First-principles data

Within r2SCAN+U, SrCoO₂ (space group Cmcm) is found to have a magnetic moment of 0.0 μB per atom. Within HSE06, TlBa₂NbO₆ (space group Amm2) is found to have a calculated bandgap of 0.8 eV. CrFeGe₃ (space group P4̄c2) was studied in r2SCAN, where its maximum atomic magnetic moment μ_max equals 2.29 μB, its magnetisation μ0M equals 0.32 T and its magnitude of the spin polarization at the Fermi level equals 52 %. Within r2SCAN+rVV10, Na₅OsO₆ (space group C2/m) is found to have a magnetic moment of 0.0 μB per atom. Nb₂TeSeBr₆ (space group P2) was studied in r2SCAN+D4, where its formation energy from the elements equals -1.0 eV per atom. Experiment gives PrPdSn (Pnma) a volume of 23.26 Å³/atom (diffraction). Within r2SCAN, PrPdSn (space group Pnma) is found to have an atomic volume of 24 Å3/atom. Within G0W0 with spin-orbit coupling, CsLi3Te2 (space group P-3m1) is found to have a calculated bandgap of 3.8 eV. Within PBE, HfCu (space group P2₁/m) is found to have a modulus of rigidity of 35 GPa and a modulus of elasticity in tension of 96 GPa. Within r2SCAN, Cu2Al2Si (space group P-3m1) is found to have a formation energy from the elements of 0.0 eV per atom. As measured, LiH (Fm-3m) has a density of 0.7738 g/cm³ (298 K, X-ray lattice constant) and a cohesive energy of 467.56 kJ/mol (298 K). Within PBE, LiH (space group F4̄3m) is found to have a density of 0.67 g cm⁻³, a formation energy ΔEcp relative to the most competing phases of 48 meV atom⁻¹ and a cohesive energy (E_coh) of 2.31 eV per atom. BaHgTe2 (space group Pmc21) was studied in HSE06, where its calculated bandgap equals 1.3 eV. ScTiN₂ (space group R3̄m) was studied in derived from r2SCAN and from the RPA on formation and cohesion (on PBE's orbitals), where its shift in formation energy E_f due to the RPA correction equals 0.17 eV per atom. NaCl-type RhH was studied in r2SCAN, where its maximum atomic magnetic moment μ_max equals 0.69 μB, its magnetisation μ0M equals 0.57 T, its magnitude of the spin polarization at the Fermi level equals 50 % and its energy by which FM order is favored over the best competing order equals 34 meV per magnetic atom. Experimentally, MnGeO3 (Pbca) has a volume of 12.07 Å³/atom (diffraction). Within r2SCAN+U, MnGeO₃ (space group Pmma) is found to have an atomic volume of 10 Å3/atom. Sr(OH)₂ (space group Cm) was studied in r2SCAN+rVV10, where its calculated Eg (direct) equals 4.52 eV. Within r2SCAN, RbNiFeCl₆ (space group P312) is found to have a density of 2.76 g cm⁻³, a formation energy ΔEcp relative to the most competing phases of 47 meV atom⁻¹ and a cohesive energy (E_coh) of 3.34 eV per atom. Within HSE06, LuBiCl₆ (space group P312) is found to have a formation energy from the elements of -1.7 eV per atom. Sr₂Rh (space group I4/mcm) was studied in r2SCAN, where its formation energy from the elements equals -0.1 eV per atom. YbFe₄Ge₂ (space group P4₂/mnm) was studied in r2SCAN, where its calculated bandgap equals 0.0 eV. Within r2SCAN+rVV10, Cs₂Ra₂V₃F₁₂ (space group R3̄) is found to have an atomic volume of 16 Å3/atom. Within r2SCAN+U, Sr₃MnAsF₅ (space group R3m) is found to have a density of 4.40 g cm⁻³ and a formation energy ΔEcp relative to the most competing phases of -7 meV atom⁻¹. NaZn₂InS₄ (space group P3̄m1) was studied in r2SCAN, where its formation energy from the elements equals -1.0 eV per atom. In experiments on La2ZnTiO6 (P21/c), the volume is 12.33 Å³/atom (diffraction). Within r2SCAN, La₂ZnTiO₆ (space group R3̄) is found to have an atomic volume of 12 Å3/atom. Lu₂Mg₂Co₁₅ (space group P3̄m1) was studied in r2SCAN, where its density equals 8.48 g cm⁻³, its formation energy ΔEcp relative to the most competing phases equals 93 meV atom⁻¹, its cohesive energy (E_coh) equals 4.36 eV per atom and its electronic DOS g(EF) equals 0.81 per eV per atom.